Crystal  Symmetry  Case  experimental value  Method  Remark  Atomic volume [Å3/atom]
trigonal PbSiCSn  P3m1, No. 156  under 4.5 GPa  -  rev-vdW-DF2  -  20
cubic ordered InAs<sub>0.75</sub>P<sub>0.25</sub>  P-43m, No. 215  ε_[001] = +2.25%, uniaxial  -  AM05  -  28
monoclinic YTaO<sub>4</sub>  P2<sub>1</sub>, No. 4  biaxial ε<sub>∥</sub> = +1%, (001) plane  unstrained YTaO4 (P2/c): volume = 12.22 Å³/atom (diffraction)  PBEsol  -  12
trigonal B<sub>2</sub>NSb  P3m1, No. 156  -  -  PBE  -  12
rhombohedral Pb<sub>3</sub>Si  R3m, No. 160  -  -  optB88-vdW  -  38
tetragonal Cs<sub>5</sub>Sr<sub>2</sub>As<sub>3</sub>  I4/mmm, No. 139  -  -  PBEsol  -  40
rhombohedral Zn<sub>2</sub>InSc<sub>3</sub>O<sub>8</sub>  R-3m, No. 166  -  -  PBEsol  -  12
tetragonal SrCrSi<sub>2</sub>  I4/mmm, No. 139  under 4 GPa  -  PBE  -  19
GeC  Imm2  -  -  rev-vdW-DF2  -  14
orthorhombic tridymite (SiO<sub>2</sub>)  C222<sub>1</sub>, No. 20  -  volume = 15.08 Å³/atom (diffraction)  PET-OMat-S (machine-learned potential)  -  16
rhombohedral CdSnSb<sub>2</sub>  R3m, No. 160  biaxial ε<sub>∥</sub> = -1.5%, (0001) plane  -  SevenNet-l3i5 (machine-learned potential)  -  36
tetragonal KMgP  P4/nmm, No. 129  -  -  PBE  -  25
hexagonal Sc<sub>2</sub>CO  P-6m2, No. 187  -  -  PBE  -  14
tetragonal Sr<sub>2</sub>HfSnO<sub>6</sub>  I4/m, No. 87  -  -  SevenNet-0 (machine-learned potential)  -  14
monoclinic MnFe<sub>4</sub>Pt<sub>5</sub>  P2/m, No. 10  -  -  MACE-MPA-0 (machine-learned potential)  not the ground state  14
PbHg4S5  Imm2  +1% biaxial strain in the (100) plane  -  PET-OMat-S (machine-learned potential)  -  29